rhombohedral NbKO$_{3}$ (R3m) by r²SCANh → net moment 0.00 μB/atom
K6LaSb3 (Cmc21) by hybrid DFT (HSE06) → computed least direct gap 1.68 eV
PdAsSe (P213) by DFT (PBE) → volume 19.7 Å³/atom; vs expt.: volume = 18.87 Å³/atom (diffraction)
monoclinic CrRbCsO$_{4}$ (C2/m) by DFT (r2SCAN) → density 3.97 g/cm³, energy above competing phases 28 meV/atom, cohesive energy 4.46 eV/atom
orthorhombic Sb$_{2}$O$_{3}$ (Pnma) by DFT (PBE) → net moment 0.00 μB/atom
HoAl3 (Pm-3m) by DFT (PBE) → density 5.35 g/cm³, energy above competing phases 5 meV/atom, states at Fermi level 0.32 per eV per atom; vs expt.: density = 5.324 g/cm³ (cubic, X-ray density)
orthorhombic CrSi$_{2}$ (Cccm), without spin polarization by DFT (r2SCAN) → energy of formation -0.25 eV/atom; vs expt.: CrSi2 (C40, P6222): formation enthalpy = -100.4 kJ/mol (298 K)
Mo7O(P2O7)6 (Amm2) by r²SCAN+U → energy of formation -2.29 eV/atom
Cu2ZnSiTe4 (I-42m) by HSE06+D3 → computed band gap 1.18 eV; vs expt.: band gap = 1.47 eV (stannite, 300 K, direct)
cubic Na$_{3}$SbTe$_{4}$ (P$\bar{4}$3m) by r²SCAN+rVV10 → computed band gap 1.55 eV
trigonal HoLiP$_{2}$S$_{6}$ (P$\bar{3}$1c) by r²SCAN+rVV10 → density 3.23 g/cm³, energy above competing phases 7 meV/atom
Rb2NiMnCl6 (P4/mmm) by r²SCANh → net moment 0.00 μB/atom
monoclinic TiFe$_{3}$Na$_{3}$O$_{8}$ (P2/m) by r²SCAN+U → largest atomic moment 4.01 μB, magnetisation 0.00 T, lead of parallel spins over the best other order -5 meV per magnetic atom
Mn2Rh4GaSb (P4/mmm) by DFT (r2SCAN) → density 10.18 g/cm³, energy above competing phases -1 meV/atom, cohesive energy 4.81 eV/atom, states at Fermi level 0.29 per eV per atom
tetragonal ZnPt$_{2}$Ni (P4/mmm) by DFT (r2SCAN) → largest atomic moment 0.90 μB, magnetisation 0.26 T, size of the spin polarisation at Fermi level 38 %, lead of parallel spins over the best other order 6 meV per magnetic atom
orthorhombic Co$_{2}$Fr$_{5}$O$_{7}$ (Cmm2) by r²SCAN+U → density 5.70 g/cm³, energy above competing phases 122 meV/atom
monoclinic CoKS$_{2}$ (C2/c) by DFT (r2SCAN) → largest atomic moment 2.21 μB, magnetisation 0.06 T, size of the spin polarisation at Fermi level 4 %, lead of parallel spins over the best other order -85.3 meV per magnetic atom
orthorhombic MnFeO$_{4}$H (Pmn2$_{1}$), pH: 13 by a Pourbaix diagram (r²SCAN+U, with tabulated energies of ions and oxides) → driving force to decompose in water at pH 13 and 1.23 V 0.00 eV per atom, share of its atoms other than O and H that dissolve or leave as gas at pH 13 and 1.23 V 0.0 %, volume of the solids with oxygen that it turns into at pH 13 and 1.23 V, over its own 0.0
monoclinic Au$_{7}$Pd$_{2}$Na$_{11}$ (Cm) by DFT (r2SCAN) → density 7.28 g/cm³, cohesive energy 2.49 eV/atom, states at Fermi level 0.262 per eV per atom
orthorhombic ZnMnGe (Pnma) by DFT (r2SCAN) → largest atomic moment 3.94 μB, magnetisation 0.00 T, size of the spin polarisation at Fermi level 0.0 %, lead of parallel spins over the best other order -121 meV per magnetic atom
LuZnGaO4 (R3m) by hybrid DFT (HSE06) → computed least direct gap 4.09 eV, density 7.38 g/cm³
tetragonal RbCsSe (P4/mmm) by hybrid DFT (HSE06) → computed least direct gap 2.72 eV
rhombohedral VO (R3m) by r²SCAN+U+rVV10 → volume 10.0 Å³/atom; vs expt.: VO (Fm-3m): volume = 8.57 Å³/atom (diffraction)
InCsI2 (P4/mmm) by r²SCAN+rVV10 → net moment 0.00 μB/atom
tetragonal ThNdAs$_{2}$S$_{2}$ (P4mm) by DFT (PBE) (remark: 4f moments left out) → net moment 0.00 μB/atom
tetragonal Al$_{3}$CoLa (I4mm), without spin polarization by DFT (r2SCAN) → computed band gap 0.00 eV
cubic AlNi$_{2}$Ta$_{3}$C (Fd$\bar{3}$m) by DFT (r2SCAN) (remark: the magnetic order is undecided) → largest atomic moment 0.34 μB, magnetisation 0.14 T, size of the spin polarisation at Fermi level 12 %
trigonal AuBiS$_{2}$ (P3$_{1}$21) by r²SCAN+rVV10 → shear modulus 14.4 GPa, Young's modulus 37.5 GPa
rhombohedral NdOF by DFT (PBE) → shear modulus 56 GPa, Young's modulus 144 GPa
cubic Hg$_{8}$NbTi (Pm$\bar{3}$m) by DFT (r2SCAN) → net moment 0.55 μB/atom
MnAgF4 (C2/m) by r²SCAN+U+rVV10 → volume 14.0 Å³/atom
triclinic CrPdF$_{6}$ (P$\bar{1}$), element: Cr by r²SCAN+U+V (U and V by linear response) → largest moment of an atom by r2SCAN+U+V 2.38 μB